Calculated properties

TiLaF7 (P21/c, monoclinic) / r²SCAN / modulus of the titanium nuclear quadrupole coupling e²Qq/h: 2.74 MHz / highest-frequency Ti NQR line: 0.571 MHz
SnTi5 (P-62m, hexagonal) / r²SCAN / abs. cross section per particle volume (small sphere in water, 400–700 nm): 14 μm²/μm³ / abs. cross section per particle volume (small sphere in water, 700–1350 nm): 3.8 μm²/μm³
Y4AgSe2S (P2/m) / r²SCAN (remark: metallic, and in good metals electrons carry most of the heat) / Pugh's ratio B/G: 2.17 / vl: 4.66 km s⁻¹ / vt: 2.49 km s⁻¹ / average speed of sound: 2.78 km s⁻¹ / Debye temperature: 288 K / κL,min: 0.65 W/(m K)
AgCaSF (P4/nmm, tetragonal) / r²SCAN / average Bader volume of Ag: 17.6 Å3 / average Bader volume of Ca: 12.5 Å3 / average Bader volume of S: 25.4 Å3 / average Bader volume of F: 12.9 Å3
NH4VO(PO4)·H2O (P21, monoclinic) / r2SCAN+U+rVV10 / Js: 0.086 T
BaLa5S8 (I-4) / r²SCAN / ρλ along the worst axis: 44.3 ×10⁻¹⁶ Ω m²
RhPt5 (Cmmm) / r²SCAN / MFA critical temperature Tc: 588 K / Curie–Weiss θ: 481 K / total magnon bandwidth W_mag: 908 meV
SnIn2Pd5 (I4/mmm, tetragonal) / r²SCAN / occupation n_5s per Sn atom: 1.3 / barycentre of the filled part of the Sn 5s band referenced to the Fermi energy: -8.06 eV / occupation n_5p per Sn atom: 2.6 / barycentre of the filled part of the Sn 5p band referenced to the Fermi energy: -3.86 eV
ZnNi7Fe4 (P-1, triclinic) / r²SCAN / net spin moment: 1.33 μB per atom
AmPa4O10 (R-3m, rhombohedral) / r²SCAN / DOS at the Fermi level: 0.50 per eV per atom
Zn2Co2Cr (I4/mmm, tetragonal) / r²SCAN / R(450 nm): 60 % / R(550 nm): 57 % / R(633 nm): 57 % / R(650 nm): 56 %
C11H16O3 (C2221) / r2SCAN+rVV10 / density of states effective mass for electrons: 13 mₑ / effective density of states in the conduction band at 300 K: 1.2e+21 cm⁻³ / spacing of the two lowest CBs: 0.00 eV / hole effective mass: 8.0 mₑ / effective hole mass for density of states calculations: 10 mₑ / effective density of states in the valence band at 300 K: 7.9e+20 cm⁻³
layered MnLi2O3 (C2/m, monoclinic) / HSE06 / theoretical energy gap: 4.20 eV [measured: band gap = 2.17 eV (powder, diffuse reflectance)]
Ga2CoY2 (C2/m, monoclinic) / r²SCAN / formation energy: -0.56 eV atom⁻¹
Ir9W2V (P4/mmm, tetragonal) / r²SCAN / Js: 0.058 T / spin polarization at the Fermi level: 31 %
Li2Sn(OH)6·2H2O (P21/c, monoclinic) / r²SCAN / linear pressure coefficient of Eg: 79.1 meV/GPa / theoretical ∂Eg/∂(ln V): -2.66 eV / theoretical derivative of the smallest direct gap with respect to ln V: -2.44 eV / modulus of hydrostatic compression: 33.6 GPa
GaIrRh6 (P4/mmm, tetragonal) / r²SCAN / DOS at the Fermi level (SOC included): 0.82 per eV per atom
CaPd2Sn (Pmmn), 119Sn Mössbauer spectrum / r²SCAN / isomer shift at Sn nuclei (CaSnO3 or SnO2 standard): 1.64 mm/s / Mössbauer quadrupole splitting of tin: -1.03 mm/s / EFG tensor eigenvalue Vzz for Sn: 11.8 ×10²¹ V/m² / tin electric field gradient (EFG) asymmetry parameter: 0.53
Rb4VS4 (P42/nmc) / r2SCAN+rVV10 / density of states effective mass for electrons: 8.2 mₑ / effective density of states in the conduction band at 300 K: 5.9e+20 cm⁻³ / energy offset of the next same-spin conduction band: 0.00 eV / separation between the spin-up and spin-down conduction band minima: 0.74 eV / hole effective mass: 9.6 mₑ / effective hole mass for density of states calculations: 4.2 mₑ
Tl2H2Se (C2/m) / r2SCAN + spin-orbit coupling / Eg (r2SCAN+SOC): 0.89 eV
PuSm2Sr3N6 (C2/m, monoclinic) / r²SCAN / effective density of states in the valence band at 300 K: 3.9e+19 cm⁻³ / splitting between the top valence band and the next same-spin band: 0.62 eV / separation of the valence-band edges of the two spin channels: 0.82 eV
GaAu4Ag4 (I4/mmm, tetragonal) / r²SCAN / unscreened plasma energy of the conduction electrons: 7.14 eV / lowest bare plasma energy over all polarisations: 7.07 eV / −ε1/ε2 at 633 nm: 2.7 / percentage of solar radiation absorbed by an opaque slab: 19 % / visible light transmittance of a 10 nm film: 45 % / width of the energy range where the principal components of Re ε differ in sign: 0.00 eV
Ba2K14O9 (P-3, trigonal) / HSE06 / theoretical direct gap Eg^dir: 2.91 eV / theoretical Eg^SOC: 2.83 eV
BiAgNaRb (P21/m, monoclinic) / r2SCAN+rVV10 / occupation n_6p per Bi atom: 4.4 / centroid of the occupied Bi 6p PDOS (E_VBM = 0): -1.13 eV
MnGeS3 (P21/c, monoclinic) / r2SCAN+rVV10 / B0: 20 GPa
YSe (P63/mmc) / r²SCAN / theoretical energy gap: 0.00 eV [measured: YSe (Fm-3m): band gap = 0 eV (a metal, no gap)]
Pt3Fe3V2 (Pmmm, orthorhombic) / r²SCAN / net spin moment: 0.47 μB per atom
Co3Ta3C (Fd-3m, cubic) / r²SCAN / EFG tensor eigenvalue Vzz for Ta: -25.7 ×10²¹ V/m² / tantalum electric field gradient (EFG) asymmetry parameter: 0.22 / modulus of the tantalum nuclear quadrupole coupling e²Qq/h: 1973 MHz / highest-frequency Ta NQR line: 421 MHz / EFG tensor eigenvalue Vzz for C: -0.24 ×10²¹ V/m² / carbon electric field gradient (EFG) asymmetry parameter: 0.00
NbBaF7 (P21/m, monoclinic) / r²SCAN / electron mass 2° off the c-axis: 11 mₑ / electron effective mass along [010]: 24 mₑ
Rb3NaTh2S6 (C2/m) / r2SCAN+rVV10 / density of states effective mass for electrons: 1.9 mₑ / effective density of states in the conduction band at 300 K: 6.7e+19 cm⁻³ / spacing of the two lowest CBs: 0.18 eV / hole effective mass: 3.4 mₑ / effective hole mass for density of states calculations: 10 mₑ / effective density of states in the valence band at 300 K: 8.4e+20 cm⁻³
CrGdBr6 (C2, monoclinic) / r2SCAN+U+rVV10 / dNN(Cr–Br): 2.52 angstrom / dNN(Gd–Br): 2.81 angstrom
La6AlSe5 (C2/m) / r2SCAN+rVV10 / unscreened plasma energy of the conduction electrons: 3.38 eV / lowest bare plasma energy over all polarisations: 3.24 eV / ħω of the lowest plasmon: 11.37 eV / percentage of solar radiation absorbed by an opaque slab: 58 % / visible light transmittance of a 10 nm film: 55 % / width of the energy range where the principal components of Re ε differ in sign: 0.00 eV